First-principles data

[DFT (PBEsol)] calcium cadmium zinc antimonide CaCdZnSb2 (space group No. 156), ε_biax = +2% in the (0001) plane, all other strains zero: mean distance to the nearest neighbour = 2.891 Å, shortest distance from Ca to its first shell of neighbours = 3.230 Å, longest distance from Ca to its first shell of neighbours = 3.241 Å
[DFT (PBEsol)] barium calcium titanium oxide Ba2CaTi3O9 (space group No. 65), +1.2% shear deformation between [001] and [100]: calculated smallest direct gap = 1.918 eV
[DFT (PBE)] intermetallic Cu2AgZn (space group No. 225): volume = 14 Å³/atom
[rev-vdW-DF2] WO2Br2 (space group Pmma), +0.5% uniaxial strain along [100]: longest distance from O to its first shell of neighbours = 1.906 Å, mean transverse strain = -0.100 %
[rVV10] Co2AsBr (space group No. 156), at a pressure of 4 GPa: density of states at the Fermi level = 0.555 states/eV per atom, mean Fermi velocity = 2.420 10⁵ m/s, spin polarisation near the Fermi level = -12.81 %, largest spin moment on one atom = 1.534 μB
[PET-OMAD-S (machine-learned potential)] GeSi2N4 (space group No. 6), ε_biax = -2.25% in the (010) plane: volume = 11 Å³/atom
[DFT (r2SCAN)] Ge2BiSb3Te8, two-dimensional (2D) nanosheet (remark: doubtful): electron affinity = 4.1 eV
[DFT (PBEsol)] PbZnO2 (space group P4/nmm), +1% biaxial strain in the (001) plane: calculated smallest direct gap = 0.959 eV
[DFT (PBEsol)] ZrSi5C4Ge2 (space group No. 156): density = 4.194 g/cm³, mean distance to the nearest neighbour = 1.983 Å, lattice constant a = 3.276 Å, lattice constant c = 18.11 Å, mean distance from the Zr site to its 3 nearest neighbours = 2.121 Å
[rev-vdW-DF2] palladium cobalt silicide PdCo2Si6 (space group No. 164): density of states within about 0.2 eV of the Fermi level = 0.257 states/eV per atom
[TPSS] bismuth indium selenide BiInSe3, two-dimensional (2D) nanosheet (remark: doubtful): ionization energy = 5.8 eV
[DFT (PBE)] CsCl-type AlRu, ε_biax = -1.2% in the (001) plane: density of states within about 0.2 eV of the Fermi level = 0.791 states/eV per atom, mean Fermi velocity = 5.556 10⁵ m/s, energy relative to the unstrained cell = 4.098 meV/atom, mean in-plane stress, positive in tension = -4.132 GPa
[BLYP] ordered Sn0.75Ge0.25O2 (space group No. 47): hole mass (harmonic mean over directions) = 1.611 m_e
[GW (G0W0@PBE)] rutile GeO2, ε_biax = -0.5% in the (001) plane: calculated smallest direct gap = 3.700 eV; vs expt.: unstrained GeO2 (rutile, P42/mnm): band gap = 4.68 eV (10 K, optical absorption)
[PET-OMat-S (machine-learned potential)] GaAl2Sb2As (space group Imm2): energy of formation = -0.2 eV/atom
[HSE06@PBE] Si2N2O (space group Cmc21), +2.4% biaxial strain in the (001) plane: calculated band gap = 6.2 eV